HSE06@PBE predicts that the (0 1 0) face of CdHgZnTe3 (space group Imm2) (thickness t = 9.2 Å) has a theoretical E_gap of 1.72 eV. DFT-r2SCAN gives a slab model of the (10-10) surface of zirconium mononitride (slab thickness of about 8 Å) a theoretical E_gap of 0.00 eV. DFT-PBE predicts that magnesia (space group P42/mnm) has a theoretical E_gap of 3.38 eV. In experiments on MgO (phase not stated), the band gap is 7.8 eV (bulk value, approximate). DFT-HSE06 gives a sheet of ZrTiP2Cl2 (space group Pm) (2 layers) a theoretical E_gap of 1.85 eV. revPBE gives a (001) film of FeSi (about 9 Å thick, with Pd for the outermost Fe) (remark: doubtful: the gap is so narrow that the bands may be crossed or inverted) a theoretical E_gap of 0.06 eV. HSE06@PBE predicts that the (0 1 0) face of cadmium diphosphide (space group Pna21) (thickness t = 11.0 Å) has a theoretical E_gap of 1.51 eV. Experiment gives bulk CdP2 (phase not stated) a band gap of 2.02 eV. HSE06@PBE predicts that a sheet of InGa3Se4 (space group Cm) (1 layer) has a theoretical E_gap of 2.60 eV. DFT-PBEsol predicts that CuO (space group P63mc) has a theoretical E_gap of 0.00 eV. DFT (LDA) predicts that a sheet of W2Se3Te (space group Pmc21) (2 layers) has a theoretical E_gap of 1.00 eV. HSEsol gives AlBN2 (space group P-6m2) a theoretical E_gap of 4.20 eV. DFT-HSE06 predicts that V2Te3 (space group R-3) has a theoretical E_gap of 0.00 eV. vdW-DF-cx gives ordered Cd0.5Zn0.5Sb2 (space group F222) a theoretical E_gap of 0.00 eV. PW91 predicts that the (0001) face of hcp palladium (thickness t = 11.4 Å) has a theoretical E_gap of 0.00 eV. Experiment gives bulk Pd (phase not stated) a band gap of 0 eV (a metal, no gap). DFT (LDA) gives Hf5CN4 (space group I4/m) a theoretical E_gap of 0.00 eV. BLYP gives the (11-20) surface of Li4CdP2 (space group R-3m) (4.4 Å film) a theoretical E_gap of 1.36 eV. HSE06@PBE gives the (0 1 0) face of silicon dioxide (space group Pna21) (thickness t = 10.6 Å) a theoretical E_gap of 5.67 eV. As measured, bulk SiO2 (phase not stated) has a band gap of 9.0 eV (300 K). r2SCAN+rVV10 gives a sheet of ZrTaS2Se2 (space group Pm) (2 layers) a theoretical E_gap of 0.00 eV. HSE06@PBE predicts that a slab model of the (001) surface of KO4Cl (thickness of about 7 Å, with substitution of the outermost O by Se) has a theoretical E_gap of 2.35 eV. HSE06@PBE predicts that the (1 1 0) face of MgHfN2 (space group I-42d) (thickness t = 8.6 Å) has a theoretical E_gap of 2.37 eV. DFT-PBEsol gives the (1 1 0) face of PtInGa (space group F-43m) (thickness t = 8.7 Å) a theoretical E_gap of 0.00 eV. DFT-r2SCAN gives L12 NbZn3 a theoretical E_gap of 0.00 eV. DFT-PBE gives lithium gallium oxide (space group P4/mmm) a theoretical E_gap of 0.85 eV. Measurements on LiGaO2 (orthorhombic, Pna21) find a band gap of 5.6 eV. DFT-r2SCAN predicts that disilver fluoride (space group P-3m1) has a theoretical E_gap of 0.00 eV. In the lab, it shows a band gap of 0 eV (hexagonal, a metal, no gap). DFT (LDA) predicts that germanium carbide (space group P63/mmc) has a theoretical E_gap of 0.40 eV. HSE06@PBE gives the (1 0 0) face of t-hafnia (thickness t = 3.6 Å) a theoretical E_gap of 5.59 eV. Experiment gives bulk HfO2 (monoclinic, P21/c) a band gap of 6.0 eV (approximate). DFT-r2SCAN predicts that the (0 0 1) face of NaO3Br (space group P213) (thickness t = 10.0 Å) has a theoretical E_gap of 4.96 eV. In the lab, bulk NaO3Br (P213) shows an optical gap of 4.85 eV (single crystal, fundamental absorption, indirect transitions, optical absorption). DFT-PBE gives the (111) surface of L12 TiZn3 (space group Pm-3m) (11.1 Å film) a theoretical E_gap of 0.00 eV. HSE06@PBE predicts that SnGeSSe (space group Pmc21) has a theoretical E_gap of 1.09 eV. HSE06@PBE gives the (1 0 0) face of Ag2InAlSe4 (space group I-4) (thickness t = 12.0 Å) a theoretical E_gap of 1.29 eV. SCAN predicts that the (0001) face of CoAlO3 (space group R-3) (thickness t = 8.6 Å) has a theoretical E_gap of 2.48 eV. HSE06@PBE predicts that the (10-11) face of GaInO3 (space group R-3) (thickness t = 8.6 Å) has a theoretical E_gap of 2.75 eV. Measurements on bulk GaInO3 (β-Ga2O3 type, C2/m) find a band gap of 3.3 eV (approximate). DFT-PBE gives the (1 1 0) face of lithium metagermanate (space group Cmc21) (thickness t = 4.8 Å) a theoretical E_gap of 3.46 eV. In the lab, bulk Li2GeO3 (Cmc21) shows an optical gap of 6.0 eV.